First-principles data

Formula	Symmetry	System	Theory	Remark	Result	experimental value
BiInMg14	P-6m2	-	vdW-DF-cx	-	mean density of states in a window of roughly ±0.4 eV centred on E_F 0.422 states/eV per atom	-
AlGaAsSb	R3m	(11-20)-oriented surface, 8.4 Å film	r2SCAN+D4	-	specific surface energy 0.7 J/m²	-
Sn3Ge4Se2Te5	Cm	bismuth incorporated on the tin sublattice (site 2 of 3), 1 in 9	PBEsol	-	lattice parameter a 7.338 Å; b lattice parameter 4.185 Å; c 24.71 Å; doped-site bond distance d_avg, averaged over the 6 nearest neighbours 3.151 Å; ΔV_atom/V_atom 0.576 %	-
Pt3VS2Se6	Pm	-	HSE12s	-	net magnetization 0.1 Bohr magnetons per atom	-
Ag3FeF7	Cm	palladium incorporated on the silver sublattice (7-fold site), 1 in 9	PBEsol+DMFT	-	largest local d moment surviving at long times in the paramagnet 4.822 μB; maximum short-time (τ = 0) d-shell moment 4.839 μB	-
Zr2HfCN2	I4/mmm	(110)-oriented surface, 9.1 Å film	r2SCAN+D3(BJ)	-	mean density of states in a window of roughly ±0.2 eV centred on E_F 0.204 states/eV per atom	-
2H-CuYO2	P6_3/mmc	(11-20)-oriented surface, 7.0 Å film	PBEsol	-	ionisation energy 3.9 eV	-
Ag4AuPd	C2/m	-	PBEsol	-	formation energy per atom -0.1 eV/atom	-
copper selenophosphate	P-43m	arsenic incorporated on the selenium sublattice, 1 in 16	OFR2	-	mean density of states in a window of roughly ±0.4 eV centred on E_F 0.410 states/eV per atom	-
Ni5Fe3	R3m	-	PBEsol	-	net magnetization 1.3 Bohr magnetons per atom	-
CrLa2O6	C2/c	(001)-oriented surface, 8.0 Å film	optB88-vdW	-	ionisation energy 5.4 eV	-
rhombohedral barium bismuthate	-	gold incorporated on the bismuth sublattice (site 2 of 2), 1 in 6	LDA	doubtful: it includes the strain energy of another functional's geometry	substitution energy 3.0 eV	-
ordered Ga0.25Al0.75As	I-42m	neutral gallium-on-aluminum antisite defect (site 2 of 2), 32-atom cell, from the pure elements	r²SCAN	-	defect formation energy 0.4 eV	-
LaCaBa	P4/nmm	(100)-oriented surface, 9.8 Å film	PBEsol	-	mean density of states in a window of roughly ±0.2 eV centred on E_F 1.716 states/eV per atom	-
Cd3Zn3S4Se2	P-4m2	neutral S vacancy (site 2 of 2), 24-atom cell, from the pure elements	MACE-MPA-0 (machine-learned potential)	-	defect formation energy 2.7 eV	-
RhTaP	Pnma	(001)-oriented surface, 7.1 Å film	vdW-DF2	doubtful: it includes the strain energy of another functional's geometry	specific surface energy 1.4 J/m²	-
Pt5CoSc3La6	Pm	middle pair	PET-MAD-S 1.6 (machine-learned potential)	-	energy of the pair relative to the two isolated defects -0.031 eV	-
AgPd2Sc2	P4/mbm	nickel incorporated on the palladium sublattice, 1 in 12	r²SCAN	-	substitution energy 0.8 eV	-
CdCaRb2F6	Fm-3m	indium incorporated on the cadmium sublattice, 1 in 4	r²SCAN	-	total spin magnetic moment of the cell 1 μB; largest local magnetic moment (spin contribution) 0.270 μB	-
titanium disulfide	I4_1/amd	tin incorporated on the titanium sublattice, 1 in 8	r2SCAN+D3(BJ)+SOC	-	substitution energy 3.6 eV	-
AsTe2	P-3m1	(11-20) surface, 14.5 Å film	HISS	-	mean density of states in a window of roughly ±0.2 eV centred on E_F 0.424 states/eV per atom	-
RhIn6	P4/mmm	-	r²SCAN	-	mean density of states in a window of roughly ±0.4 eV centred on E_F 0.453 states/eV per atom	-
Mg4PdAg2	R-3m	neutral Mg-on-Pd antisite, 28-atom cell, from the pure elements	optB88-vdW	doubtful: it includes the strain energy of another functional's geometry	defect formation energy 1.6 eV	-
Al2GaTe3	C2/m	2D form, 2 layers	HISS	-	calculated smallest valence-to-conduction band gap at the same k-point 2.599 eV	-
silver arsenate	P-1	-	evGW@r2SCAN	-	calculated largest eigenvalue gap in the neighborhood of the Fermi level 1.712 eV; calculated energy gap between occupied and unoccupied states 1.712 eV	Ag3AsO4 (P-43n): optical gap = 1.55 eV (from a Tauc plot for direct transitions, at an unstated temperature, by diffuse reflectance, on a powder)
HCrO2	Pc	-	r²SCAN	-	calculated largest eigenvalue gap in the neighborhood of the Fermi level 2.626 eV; calculated energy gap between occupied and unoccupied states 2.626 eV	HCrO2 (phase not stated): optical gap = 3.0 eV (n-type inner layer of passive film on Cr, pH 8.5 buffer, photocurrent spectroscopy)
Mn2CaAs2	P-3m1	tellurium incorporated on the arsenic sublattice, 1 in 12	r2SCAN+rVV10	doubtful	total spin magnetic moment of the cell 0.253 μB; largest local magnetic moment (spin contribution) 4.228 μB	-
InGa3Al2As6	P1	Sn substituting for In, 1 in 4	PBEsol	doubtful	substitution energy 0.7 eV	-
Al3GaPt4Sr2	P-4m2	-	LDA	-	mean density of states in a window of roughly ±0.4 eV centred on E_F 0.483 states/eV per atom	-
BiCu2TlCl6	R-3	lead incorporated on the bismuth sublattice, 1 in 4	WC	-	total spin magnetic moment of the cell 0.997 μB; largest local magnetic moment (spin contribution) 0.105 μB	-
Al12W	Im-3	titanium incorporated on the tungsten sublattice, 1 in 4	r²SCAN	-	mean density of states in a window of roughly ±0.4 eV centred on E_F 0.389 states/eV per atom	-
SnZn2SiAs4	I-42m	(100)-oriented surface, 11.4 Å film	PBEsol	-	E_vac − E_CBM 4.6 eV	-